Computed values

Compound, Space group, Case, Theory, Result, observed
Cr1 Ir2 Ti1, "I4/mmm, No. 139", -, DFT-PBEsol, atomic volume 14 Å³ per atom, -
NaZnBi, P4/nmm, -, G₀W₀@HSE06 with spin-orbit coupling, signed inversion gap at the G0W0 level (negative when bands are inverted) 0.13 eV; energy margin of the topological classification (G0W0) 0.13 eV; persistent inversion energy in the single-shot GW approximation 0.13 eV, -
Ag1 Br3 Ge1, "P1, No. 1", -, hybrid DFT (HSE06), "theoretical smallest direct band-gap energy E_g,dir 3.06 eV", -
Ge1 In2 Se2, "R3m, No. 160", -, DFT (r2SCAN), atomic volume 29 Å³ per atom, -
B2 RuGa, "Pm-3m, No. 221", -, r²SCAN+rVV10, ΔE_f -0.3 eV per atom, "formation enthalpy = -70.8 kJ/mol, or -0.3669 eV/atom (powder, high-temperature direct synthesis calorimetry)"
Ag4 Cu5 O10, "P-1, No. 2", "double counting: fixed, bands: r2scan, kelvin: 600", "r²SCAN+DMFT at 600 K with a fixed double counting, paramagnetic", paramagnetic DMFT band gap 0.0 eV; correlation-induced mass enhancement calculated with DMFT 1.18; electronic specific heat coefficient γ per formula unit from dynamical mean-field theory 16.4 mJ/(mol K²); largest long-lived local moment along one axis in paramagnetic DMFT 0.12 μB; largest equal-time local moment ⟨m_z²⟩^(1/2) from dynamical mean-field theory (DMFT) 0.84 μB, -
Al3 Fe2 Th1, "Cmmm, No. 65", -, r²SCAN with spin-orbit coupling in second variation, orbital magnetic moment of the most magnetic atom (r2SCAN) 0.075 μB, -
H1 N1 O5 Si3, "Cm, No. 8", -, r²SCAN+rVV10, atomic volume 16 Å³ per atom, -